Calculations on Al$_{\mathrm{Ge}}$ (site 2 of 7) in tin germanide SnGe$_{6}$ (space group Imm2, no. 44) (1/24 substitution) with DFT-HSE06 yield a density of states within about 0.4 eV of the Fermi level of 0.124 states/eV per atom. Calculations on O$_{\mathrm{N}}$ in titanium tantalum nitride TiTaN (space group P3m1, no. 156) (1/9 substitution) with r2SCAN+D3(BJ)-ATM yield a density of states within about 0.4 eV of the Fermi level of 0.332 states/eV per atom. With DFT-HSE06, we obtain for V$_{\mathrm{Rh}}^{0}$ (site 4 of 4) in Sr-La-Rh compound SrLa$_{3}$Rh$_{8}$ (space group R3m, no. 160) (calculated in a cell of 36 atoms) a density of states within about 0.4 eV of the Fermi level of 0.480 states/eV per atom. With optB88-vdW, we obtain for Nb$_{\mathrm{Zr}}$ (8-fold site) in zirconium germanide Zr$_{5}$Ge$_{4}$ (space group P6$_{3}$/mcm, no. 193) (1/20 substitution) a density of states within about 0.4 eV of the Fermi level of 0.480 states/eV per atom. Calculations on Ba2AgZn4Ge3 (space group P-4m2) with rev-vdW-DF2 yield a density of states within about 0.4 eV of the Fermi level of 0.347 states/eV per atom. With DFT-PBEsol, we obtain for O$_{\mathrm{C}}$ (site 1 of 2) in Hf$_{8}$C$_{4}$N (space group R$\bar{3}$m, no. 166) (1/8 substitution) a density of states within about 0.4 eV of the Fermi level of 0.352 states/eV per atom. Calculations on Sn substituting for Mg in MgMnP (space group P4/nmm) (1 in 8) with DFT-r2SCAN (remark: doubtful) yield a density of states within about 0.4 eV of the Fermi level of 0.449 states/eV per atom, a spin polarisation near the Fermi level of 30.79 % and a net spin moment of the cell of 22.12 μB. With DFT-PBEsol, we obtain for Ir$_{\mathrm{Pt}}^{0}$ in La-Ir-Pt compound LaIr$_{3}$Pt$_{2}$ (space group P6/mmm, no. 191) (calculated in a cell of 36 atoms) a density of states within about 0.4 eV of the Fermi level of 0.854 states/eV per atom. Calculations on Y4InSe3 (space group I4/mmm) with HSEsol yield a density of states within about 0.4 eV of the Fermi level of 0.238 states/eV per atom, a shear modulus (Hill average) of 45.39 GPa, a Young's modulus (Hill average) of 113.5 GPa, an elastic constant C11 of 189.1 GPa, an elastic constant C12 of 20.16 GPa and an elastic constant C13 of 19.69 GPa. Calculations on the Fe-Rh compound FeRh$_{4}$ (space group I4/mmm, no. 139) with DFT (LDA) (remark: not the ground state) yield a density of states within about 0.4 eV of the Fermi level of 1.424 states/eV per atom, a spin polarisation near the Fermi level of 3.21 % and a largest spin moment on one atom of 2.356 μB. With optB88-vdW, we obtain for Pb$_{\mathrm{Ir}}$ in calcium iridium oxide Ca$_{5}$Ir$_{3}$O$_{12}$ (space group P$\bar{6}$2m, no. 189) (1/6 substitution) a density of states within about 0.4 eV of the Fermi level of 0.558 states/eV per atom. Calculations on the Sc-Co compound ScCo$_{2}$ (space group Fd$\bar{3}$m, no. 227) with DFT-r2SCAN yield a density of states within about 0.4 eV of the Fermi level of 0.853 states/eV per atom, a spin polarisation near the Fermi level of -50.21 % and a largest spin moment on one atom of 1.500 μB. With DFT-PBEsol, we obtain for In$_{\mathrm{Ga}}$ (site 1 of 2) in HfTiFe$_{2}$Ir$_{2}$Ga$_{2}$ (space group P$\bar{4}$m2, no. 115) (1/8 substitution) a density of states within about 0.4 eV of the Fermi level of 0.347 states/eV per atom. With DFT-PBEsol, we obtain for Ni$_{\mathrm{i}}^{0}$ in silver nickel telluride AgNiTe$_{2}$ (space group R$\bar{3}$m, no. 166) (calculated in a cell of 28 atoms) a density of states within about 0.4 eV of the Fermi level of 0.546 states/eV per atom. With r2SCAN+SOC, we obtain for Cs4CaF5 (space group I4/m) a density of states within about 0.4 eV of the Fermi level of 0.151 states/eV per atom. With DFT-r2SCAN, we obtain for Pt$_{\mathrm{Ir}}$ (next to 8 Ir and 4 Ni) in Ir-Ni compound Ir$_{3}$Ni$_{4}$ (space group I4/mmm, no. 139) (1/15 substitution) a density of states within about 0.4 eV of the Fermi level of 1.433 states/eV per atom. With r2SCAN+rVV10, we obtain for V$_{\mathrm{O}}^{0}$ in scandium indium oxide Sc$_{3}$InO$_{2}$ (space group Pmmn, no. 59) (calculated in a cell of 24 atoms) a density of states within about 0.4 eV of the Fermi level of 0.433 states/eV per atom. Calculations on the nickel oxide NiO (space group I4/mmm, no. 139) with vdW-DF yield a density of states within about 0.4 eV of the Fermi level of 0.492 states/eV per atom, a spin polarisation near the Fermi level of -11.02 % and a largest spin moment on one atom of 1.536 μB. Experimentally, NiO (rocksalt (cubic), antiferromagnetic, Fm-3m) has an ordered moment of 1.77 μB (for Ni). With HSE03, we obtain for ordered Ge$_{2.5}$Si$_{1.5}$C$_{3}$ (space group Cm, no. 8) a density of states within about 0.4 eV of the Fermi level of 0.096 states/eV per atom. Calculations on I substituting for S (site 1 of 2) in Sn4AsSeS2 (space group P2/m) (1 in 8) with r2SCAN+SOC yield a density of states within about 0.4 eV of the Fermi level of 0.291 states/eV per atom. Calculations on Ge$_{\mathrm{Al}}$ (4-fold site) in Ca-Ag-Al compound CaAgAl$_{6}$ (space group P4/mmm, no. 123) (1/24 substitution) with HSEsol+SOC yield a density of states within about 0.4 eV of the Fermi level of 0.220 states/eV per atom. With DFT-HSE06, we obtain for C$_{\mathrm{N}}$ (next to 1 Ti and 5 Zr) in ordered Zr$_{0.75}$Ti$_{0.25}$N (space group I4/mmm, no. 139) (1/16 substitution) a density of states within about 0.4 eV of the Fermi level of 0.298 states/eV per atom. With rev-vdW-DF2, we obtain for a neutral As-on-Ni antisite (10-fold site) in TiNi5As (space group P4/mmm) (28-atom cell) a density of states within about 0.4 eV of the Fermi level of 0.625 states/eV per atom. With DFT-PBEsol, we obtain for Ca$_{\mathrm{Sn}}^{0}$ in Ca-La-In-Sn compound CaLaInSn (space group F$\bar{4}$3m, no. 216) (calculated in a cell of 32 atoms) a density of states within about 0.4 eV of the Fermi level of 0.695 states/eV per atom.